Calculated properties

mBEEF run on MoCo2 [Cmcm], at 10 GPa finished: DOS within ~0.2 eV of E_F = 0.933 states/eV per atom
MACE-MPA-0 (machine-learned potential) run on YAg2GaS4 [I-4] finished: C44 = 14.71 GPa, Poisson's ratio ν_H in the Hill approximation = 0.394, polycrystalline longitudinal sound velocity = 3.848 km/s, transverse sound velocity v_t of the polycrystalline aggregate = 1.608 km/s, Debye temperature from elastic constants = 185.8 K
r²SCAN run on Cd6HfO8 [Fm-3m] finished: hole effective mass (harmonic mean over directions) = 0.863 mₑ, largest normal-mode wavenumber at the simulation cell's Brillouin-zone center = 599.3 cm⁻¹
HSE06 run on PdPb2 [I4/mcm] finished: lowest Γ-point phonon frequency excluding acoustic modes (imaginary reported as negative) = 53.00 cm⁻¹
r²SCAN run on MgLaPd2 [R-3m] (remark: doubtful) finished: c-axis unscreened plasma energy = 3.063 eV
PET-OMat-S+D3(BJ) (machine-learned potential) run on RbSnSb [R3m] finished: cell volume per atom = 38.4 Å³/atom
PBEsol run on AgAlSe2 [P3m1], +0.5% uniaxial deformation along [1-100] finished: energy relative to the unstrained structure = 0.119 meV/atom, tension-positive uniaxial stress = 0.391 GPa
SCAN run on GaAl2P2Sb [I-4m2] finished: calculated energy band gap = 1.29 eV
r²SCAN run on Cs2SrOsO6 [Fm-3m] finished: static ε_r = 13.8
LDA run on RbInO2 [R-3m], +1.5% uniaxial deformation along [0001] finished: energy relative to the unstrained structure = 1.724 meV/atom, tension-positive uniaxial stress = 2.459 GPa
PBEsol run on Ca2PtSe [P4/mmm] (remark: doubtful) finished: one-third of the trace of the high-frequency dielectric tensor = 10.19, mean long-wavelength refractive index = 3.193
GW (G₀W₀@r²SCAN) run on Ca5AsP7 [Cm] finished: calculated direct band gap = 2.113 eV
r²SCAN run on ordered Cs0.25K0.75Cl [Cmmm], biaxial ε_∥ = +4.5%, (010) plane finished: cell volume per atom = 36.9 Å³/atom
r²SCAN run on Li3WO3F3 [R3] finished: hole effective mass (harmonic mean over directions) = 3.490 mₑ, Voigt–Reuss–Hill shear modulus = 38.26 GPa, VRH Young's modulus = 96.67 GPa, C11 = 127.8 GPa, C12 = 42.90 GPa
HSE06 run on Ti2MoC2Si [P-6m2] finished: formation energy per atom = -0.73 eV/atom
PBEsol run on Rb2KAu3Bi2 [R-3m], external pressure of 2 GPa finished: ΔV/V_0 = -7.928 %
HSE06 run on Y2Ni2Ga [Immm], biaxial ε_∥ = -0.75%, (001) plane finished: DOS within ~0.2 eV of E_F = 0.440 states/eV per atom, energy relative to the unstrained structure = 1.201 meV/atom, mean in-plane stress (negative in compression) = -1.362 GPa
HSE06+D3(BJ) run on VSe2 [R3m] finished: calculated energy band gap = 0.57 eV
HSE06 run on GaAl3As3Sb [Cm], -1.5% biaxial strain in the (100) plane (remark: without LO-TO splitting) finished: maximum zone-center phonon frequency (no LO-TO splitting) = 370 cm⁻¹
PET-OMat-S (machine-learned potential) run on RuCu3Ni2 [P3m1] finished: Voigt–Reuss–Hill shear modulus = 68.40 GPa, VRH Young's modulus = 182.3 GPa, C11 = 293.7 GPa, C12 = 156.0 GPa, C13 = 110.6 GPa, C33 = 298.2 GPa
HSE06 run on half-Heusler LaPtBi (remark: doubtful: it includes the strain energy of another functional's geometry) finished: formation energy per atom = -1.27 eV/atom
HSE06 run on Ir4As4Se3S [R3] finished: mass density = 10.79 g/cm³, mean nearest-neighbour distance = 2.408 Å, unit-cell edge length a = 8.324 Å, c-axis length = 10.29 Å, average nearest-neighbor distance at the 4-coordinate As site = 2.435 Å
HISS+SOC run on Ta4CuAl3 [P3m1] finished: calculated energy band gap = 0.00 eV
LDA run on TaVPt2 [P4/mmm] finished: calculated energy band gap = 0.00 eV
revTPSS run on Ir5In [P-62m] finished: DOS within ~0.2 eV of E_F = 0.921 states/eV per atom
HSE06 run on Zr2MoAu [Fm-3m], +3% biaxial strain in the (001) plane finished: DOS within ~0.2 eV of E_F = 0.742 states/eV per atom, Fermi velocity averaged over the Fermi surface = 4.118 10⁵ m/s, energy relative to the unstrained structure = 21.58 meV/atom, mean in-plane stress (negative in compression) = 6.289 GPa
CHGNet 0.3.0 (machine-learned potential) run on CaZrGeO5 [C2/c], +0.8% biaxial strain in the (001) plane finished: energy relative to the unstrained structure = 0.835 meV/atom, mean in-plane stress (negative in compression) = 1.158 GPa
HSE06 run on In3Al2P3Sb2 [R3m] finished: formation energy per atom = -0.30 eV/atom
PET-OMAD-S (machine-learned potential) run on BaIrZnIn [R3m] finished: Voigt–Reuss–Hill shear modulus = 16.06 GPa, VRH Young's modulus = 43.89 GPa, C11 = 92.51 GPa, C12 = 60.34 GPa, C13 = 34.76 GPa, C33 = 66.65 GPa
HSE06 run on SiC [C2/m] finished: cell volume per atom = 10.7 Å³/atom; vs expt.: SiC (R3m): volume 10.35 Å³/atom (diffraction)
PBEsol run on ZnGa3Si4 [Imm2], using the ZnGa3Al4 cell parameters finished: mean nearest-neighbour distance = 2.603 Å, mean radius of the first coordination shell around the silicon site = 2.923 Å
r²SCAN+D3(BJ)-ATM run on Sc3AlO [Cmmm] finished: formation energy per atom = -1.57 eV/atom